Simulation summary

GaIn3O6 (space group Cm), +2.4% biaxial strain in the (001) plane | PET-OMAD-S (machine-learned potential) | mean atomic volume: 12.6 Å³ per atom
fluorite-type tin(IV) oxide, constrained to the ZrO2 lattice | DFT (PBE) (remark: without LO-TO splitting) | highest Γ-point phonon frequency: 520 cm⁻¹; vs lab value: unstrained SnO2 (rutile, P42/mnm): highest zone-centre phonon 777 cm⁻¹ (single crystal, B2g mode)
simple cubic elemental antimony, pressure: 0.5 GPa | WC+SOC | N(E) within ~0.2 eV of EF: 0.477 states/eV per atom | average Fermi velocity: 15.55 10⁵ m/s
zinc telluride (space group P6_3mc), +1.5% [11-20] uniaxial strain, lateral dimensions fixed | DFT (PBEsol) | directionally averaged hole effective mass (harmonic mean): 0.192 m_0 | E_strained − E_unstrained: 1.290 meV/atom | uniaxial stress (tension positive): 1.254 GPa; vs lab value: unstrained ZnTe (phase not stated): hole mass 0.6 m_e (300 K, zincblende and wurtzite not distinguished)
ordered In0.5Ga0.25Al0.25Sb (space group P-4m2) | DFT (PBE) | lowest q = 0 optical phonon frequency ν_opt (minus sign if imaginary): 40.20 cm⁻¹
TaNbC (space group P3m1) | r2SCAN meta-GGA (remark: doubtful) | average Fermi velocity: 3.566 10⁵ m/s
ordered AlTe0.25Se0.5S0.25 (space group P3m1) | PET-MAD-S 1.6+D3(BJ) (machine-learned potential) | shear modulus (VRH average): 18.96 GPa | polycrystalline Young's modulus (Hill): 47.32 GPa | elastic modulus C11: 92.60 GPa | elastic modulus C12: 24.64 GPa | elastic modulus C13: 10.94 GPa | elastic modulus C33: 36.57 GPa
IrPd2NiGe2 (space group P-4m2) | r2SCAN meta-GGA | N(E) within ~0.2 eV of EF: 0.353 states/eV per atom
ZrPdSi2 (space group P21/m), at 6 GPa | DFT (PBEsol) | cell parameter a: 5.044 angstrom | lattice parameter b: 3.449 angstrom | c lattice constant: 7.143 angstrom | density: 6.792 g cm⁻³ | average distance from each atom to its closest neighbor: 2.449 angstrom | average of the 7 shortest interatomic distances from the Zr site: 2.717 angstrom
nickelous oxide (space group R-3m) | rigid-ion Morse (force field) | incompressibility: 193 GPa; vs lab value: bulk modulus 170.99 GPa (trigonal, single crystal, 296 K, isothermal, Hill average, ultrasonic pulse)
Nb2RhCoAl4 (space group R-3m), pressure: 12 GPa | LAK (remark: doubtful) | N(E) within ~0.2 eV of EF: 0.976 states/eV per atom | spin polarization near the Fermi level: -3.52 %
HfPt2SSe5, 2D sheet, uniaxially strained by -2% along a shortest lattice vector | DFT (PBE) | cell parameter a: 3.654 angstrom | lattice parameter b: 18.78 angstrom | average distance from each atom to its closest neighbor: 2.520 angstrom | vertical distance between the top and bottom atoms: 3.236 angstrom | smallest first-neighbour distance of hafnium: 2.512 angstrom | distance from Hf to its farthest first-shell neighbor: 2.770 angstrom
Li2TaNbO6 (space group R3), +0.8% biaxial strain in the (0001) plane | DFT-LDA | directionally averaged hole effective mass (harmonic mean): 2.172 m_0
Fe8Co7Ni (space group P4/mmm), at 3 GPa | LDA (VWN) | total magnetic moment per atom: 2.18 Bohr magnetons per atom
BaAu2 (space group P6/mmm) | r2SCAN meta-GGA | mean atomic volume: 28.8 Å³ per atom; vs lab value: volume 27.44 Å³/atom (diffraction)
LiOH (space group P4/nmm), +1.5% uniaxial strain along [100] | GW (G0W0 from PBE) | calculated lowest direct bandgap: 7.451 eV
CrCo2Ge (space group Fm-3m), at 8 GPa | DFT (PBEsol) (remark: doubtful) | N(E) within ~0.2 eV of EF: 0.598 states/eV per atom | average Fermi velocity: 1.897 10⁵ m/s | largest local magnetic moment (spin contribution): 2.064 μ_B
ordered GaP0.5Sb0.5 (space group P3m1), ε_biax = -2% in the (0001) plane | DFT (PBE) | strain perpendicular to the (0001) plane: 0.744 %
LuZn3PAs2 (space group P-6m2), uniaxial strain ∥ [0001]: -1% | PET-OMAD-S (machine-learned potential) | mean atomic volume: 24.3 Å³ per atom
ordered In0.25Ga0.25Al0.5As0.25Sb0.75 (space group Pm), uniaxial strain ∥ [010]: +2% | revPBE (remark: doubtful: the gap is so narrow that the bands may be crossed or inverted) | calculated band gap: 0.11 eV
In2GeSiO7 (space group Cm) | PBE+D3 (remark: doubtful) | directionally averaged hole effective mass (harmonic mean): 2.453 m_0
B2 CaCd | r2SCAN meta-GGA | calculated band gap: 0.00 eV
GaBAsSb (space group R3m) | PBE+D3(BJ) | mean atomic volume: 20.6 Å³ per atom
B2 RuAl (space group Pm-3m) | MACE-MPA-0 (machine-learned potential) (remark: without LO-TO splitting) | highest Γ-point phonon frequency: 287 cm⁻¹